O2 Sr1 Ta1 in No. 12 by HSE (remark: doubtful: a missing or small moment may come from starting with too little spin, or none) -> calculated energy gap 0.0 eV
stannite Cu2ZnSnSe4, under uniaxial strain of -2.4% in the [110] direction by GAM -> volume 25 Å^3/atom [experiment: unstrained Cu2ZnSnSe4 (I-42m): volume 22.93 Å³/atom (diffraction)]
Al2 Cu2 S1 Se1 Te2 in No. 5, under uniaxial strain of -1.5% in the [010] direction by r²SCAN (remark: without LO-TO splitting) -> highest-frequency Γ mode without LO–TO splitting 385 cm^-1
VTaNbIr in F-43m, on the lattice of TiTaNbIr by HSE (remark: without LO-TO splitting) -> highest-frequency Γ mode without LO–TO splitting 226 cm^-1
Y6Zn4GaSn in C2/m by HSE -> calculated energy gap 0.0 eV
BaCaAuSb in F-43m by SevenNet-l3i5 (machine-learned potential) -> elastic constant C11 54.38 GPa, elastic constant C12 27.90 GPa, elastic constant C44 -1.81 GPa
Au2Zn in I4/mmm by mTASK -> density of states N(E) averaged over approximately EF ± 0.2 eV 0.221 states/eV per atom, average Fermi velocity 13.46 10⁵ m/s
Cu1 S1 in No. 186, +2.4% biaxial (0001) strain at constant perpendicular cell length by AM05 -> calculated energy gap 0.0 eV
Mo1 Nb1 Ta1 in No. 74, cell parameters taken from ZrNbMo by OFR2 -> density of states N(E) averaged over approximately EF ± 0.2 eV 0.482 states/eV per atom
NbSiP in P4/nmm, +3% shear strain between [001] and [110] by OFR2 -> calculated energy gap 0.0 eV
Br2 Se2 Zr1 in No. 12 by HSE06+D3 -> volume 28 Å^3/atom
Ge1 Mg2 N4 Sn1 in No. 31, under uniaxial strain of -1.5% in the [100] direction by r²SCAN -> strain energy Es 2.293 meV per atom, uniaxial stress (tension positive) -3.872 GPa
Al2 La1 Y1 in No. 123 by GGA-PBEsol -> density of states N(E) averaged over approximately EF ± 0.2 eV 0.425 states/eV per atom, Voigt–Reuss–Hill shear modulus 35.21 GPa, Young's modulus (Voigt–Reuss–Hill average) 88.54 GPa, elastic constant C11 78.51 GPa, elastic constant C12 51.12 GPa, elastic constant C13 50.32 GPa
WPtCu in P-6m2 by r²SCAN -> ρ_calc 17.39 g/cm^3, average nearest-neighbour interatomic distance 2.535 angstrom, unit-cell edge length a 4.292 angstrom, unit cell dimension c 2.650 angstrom, average distance from the W site to its 14 nearest neighbors 2.787 angstrom
Cd1 Mg1 Pt1 Sb1 in No. 216 by r²SCAN -> ρ_calc 9.519 g/cm^3, average nearest-neighbour interatomic distance 2.951 angstrom, unit-cell edge length a 6.815 angstrom, average distance from the Cd site to its 8 nearest neighbors 2.951 angstrom
Cs2 H2 Pd1 in No. 139 by DFT-LDA -> electron effective mass m* 0.33 m_e